Q: What does r²SCAN+SOC give for a neutral Sb monovacancy (4-fold site) in Sr2Pd4SnSb3 (space group P-4m2) (30 atoms/cell)?
A: The density of states within about 0.4 eV of the Fermi level is 0.487 states/eV per atom.

Task: estimate the BEEF-vdW result for the (010) surface of CaAuZn2 (space group Cmcm) (9.9 Å film) (remark: doubtful).
Answer: density of states within about 0.2 eV of the Fermi level 0.581 states/eV per atom

Task: estimate the DFT-PBEsol result for Hf incorporated on the Zr sublattice in Sc3Zr (space group P-6m2) (substitution level 1/9).
Answer: density of states within about 0.4 eV of the Fermi level 1.575 states/eV per atom

Q: What does DFT-r2SCAN give for the (10-11) RhCo2Al4 surface (space group R-3m) (10.4-Å-thick slab)?
A: The mean distance to the nearest neighbour is 2.408 Å, the distance between the film's outermost nuclei is 9.366 Å and the shortest distance between two atoms is 2.373 Å.

Q: What does DFT-HSE06 give for the (100) La4CoTe2 surface (space group I4/mmm) (4.8-Å-thick slab)?
A: The calculated band gap is 0.00 eV.

Q: What does DFT-PBEsol give for Cu incorporated on the Ir sublattice (site 4 of 4) in VIr8Ni2 (space group P-1) (substitution level 1/24)?
A: The substitution energy is 0.58 eV.

Q: What does MS1 give for a neutral Si antisite on the Au site in YAuSi (space group P-6m2) (36-atom cell, μ_i = μ_i(pure element)) (remark: doubtful: it includes the strain energy of another functional's geometry)?
A: The defect formation energy is 0.95 eV.

Task: estimate the OFR2 result for fcc nickel.
Answer: density of states within about 0.4 eV of the Fermi level 1.392 states/eV per atom, spin polarisation near the Fermi level -69.30 % and largest spin moment on one atom 0.634 μB
When Ni (Fm-3m) is measured, the ordered moment is 0.62 μB (for Ni, neutron scattering).

Task: estimate the DFT (LDA) result for Ca3La2 (space group R-3m).
Answer: density of states within about 0.4 eV of the Fermi level 1.346 states/eV per atom

Q: What does DFT-r2SCAN give for CaYIr (space group F-43m)?
A: The calculated band gap is 0.00 eV.

Task: estimate the mBEEF result for a thin (100)-oriented layer of ZrAgAl (approximately 11 Å thick, with Pd on the outermost Ag sites).
Answer: work function 3.83 eV

Q: What does DFT-PBEsol give for the (10-10) surface of PdNiSn (space group P-62m) (18.4 Å film)?
A: The surface energy is 1.58 J/m2.

Q: What does HSEsol give for a thin (001)-oriented layer of SrS (strontium sulfide) (approximately 15 Å thick, with Cd on the outermost Sr sites)?
A: The ionization energy is 6.54 eV.

Q: What does DFT-PBEsol give for the (10-10) Ti5In surface (space group P-62m) (13.1-Å-thick slab)?
A: The surface energy is 2.27 J/m2.

Task: estimate the vdW-DF2 result for the (010) Ag2HgSiSe3Te surface (space group Cm) (12.5-Å-thick slab).
Answer: ionization energy 5.73 eV

Q: What does DFT-r2SCAN give for the (100) CaAu4Cd2 surface (space group I4/mmm) (3.5-Å-thick slab)?
A: The work function is 4.85 eV.